Calculated properties

| Formula | Symmetry | Theory | Atomic volume [Å³ per atom] | lab value |
|---|---|---|---|---|
| Ru7Sc4Ge6 | Im-3m | r2SCAN | 16 | - |
| SnTa4B3 | P6_3/mmc | r2SCAN | 14 | - |
| LiPm2IrO6 | P21/c | r2SCAN | 12 | - |
| RhCuTeO6 | P-31c | r2SCAN | 11 | - |
| Y6GaSn2 | P-62m | r2SCAN | 28 | - |
| V4GaTe4Se4 | F-43m | r2SCAN | 24 | - |
| Sn2InPd7 | I4/mmm | r2SCAN | 18 | - |
| UAlLaO6 | P-31c | r2SCAN | 14 | - |
| C6H16In2N2Se5 | C2/c | r2SCAN+rVV10 | 13 | volume = 13.12 Å³/atom (293 K, diffraction) |
| Gd3In5O12 | Ia-3d | r2SCAN | 14 | - |
| Ca3EuCl4F4 | P4mm | r2SCAN | 18 | - |
| Tb2PrK3Te6 | C2/m | r2SCAN+rVV10 | 36 | - |
| Sr2SiSe4 | Pnma | r2SCAN+rVV10 | 31 | - |
| AgZn5Ga4 | R-3m | r2SCAN | 16 | - |
| InCu2GdO4 | P-3m1 | r2SCAN | 15 | - |
| PdPt2Cu3 | P4/mmm | r2SCAN | 13 | - |